Computed values

| Formula | Symmetry | Method | Bulk modulus [GPa] | measured |
|---|---|---|---|---|
| Ta5Sn | Cmmm | DFT (r2SCAN) | 193 | - |
| ZrTaC$_{2}$ | I4$_{1}$/amd | r2SCAN+rVV10 | 288 | - |
| K$_{2}$RuONBr$_{5}$ | Pnma | r2SCAN+rVV10 | 18 | - |
| Ti$_{3}$NiZn$_{2}$ | P4mm | r2SCAN+rVV10 | 141 | - |
| Ag2BeSiO4 | I-4 | DFT (r2SCAN) | 141 | - |
| Sr$_{4}$NiZn$_{3}$ | Pmm2 | r2SCAN+rVV10 | 29 | - |
| lithium iodide | P6$_{3}$mc | r2SCAN+rVV10 | 17 | LiI (NaCl structure, Fm-3m): bulk modulus 16.84 GPa (Murnaghan fit to 45 kbar, piston displacement compression) |
| Mg$_{2}$InPN$_{4}$ | Pmn2$_{1}$ | DFT (r2SCAN) | 157 | - |
| Y4Zr3O12 | P-1 | r2SCAN+rVV10 | 172 | - |
| Hf2Rh6H | Fm-3m | DFT (r2SCAN) | 242 | - |
| rock-salt chromium(III) nitride | - | r2SCAN+rVV10 | 274 | bulk modulus 257 GPa (powder, 300 K, synchrotron X-ray diffraction in a large-volume press) |
| SmNbO4 | C2/c | r2SCAN+rVV10 | 149 | - |
| ternary skutterudite Co$_{2}$Ge$_{3}$Se$_{3}$ | - | DFT (r2SCAN) | 106 | - |
| Cu$_{2}$BeGeS$_{4}$ | I$\bar{4}$2m | r2SCAN+rVV10 | 92 | - |
| FeRh$_{6}$B$_{3}$ | Cm | DFT (r2SCAN) | 245 | - |
| Sc2Si3O9 | P63/mcm | DFT (r2SCAN) | 154 | - |
| Co$_{2}$PtTe$_{6}$ | P$\bar{3}$1m | DFT (PBEsol) | 64 | - |
| CaYb$_{2}$O$_{4}$ | Pnma | DFT (r2SCAN) | 120 | - |
| strontium zinc niobate | P$\bar{3}$m1 | DFT (r2SCAN) | 157 | - |
| TaIr$_{8}$As$_{23}$ | Pm | DFT (r2SCAN) | 141 | - |
| Mg$_{3}$TeSe$_{2}$ | P$\bar{3}$m1 | r2SCAN+rVV10 | 62 | - |
| Sc$_{3}$Ni$_{2}$In$_{4}$ | P$\bar{6}$ | DFT (r2SCAN) | 92 | - |
| Mg$_{2}$Ag$_{5}$Sn | Pbam | r2SCAN+rVV10 | 86 | - |
| In11TiMo12O48 | P1 | r2SCAN+U | 205 | - |
| Hf$_{14}$ZrTaO$_{32}$ | P1 | DFT (r2SCAN) | 216 | - |
| Y$_{3}$SnTe$_{2}$ | C2/c | DFT (r2SCAN) | 61 | - |
| MgCo$_{7}$Si$_{16}$ | Fm$\bar{3}$m | DFT (r2SCAN) | 168 | - |
| Sc$_{6}$ReO$_{12}$ | R$\bar{3}$ | r2SCAN+rVV10 | 183 | - |
| Rb$_{2}$TiTe$_{3}$O$_{12}$ | R$\bar{3}$m | DFT (r2SCAN) | 126 | - |
| DyFe2Al | P-3m1 | DFT (r2SCAN) | 100 | - |
| Co2Ir | P63/mmc | DFT (r2SCAN) | 263 | - |
| La$_{2}$MoN$_{3}$ | Immm | DFT (r2SCAN) | 154 | - |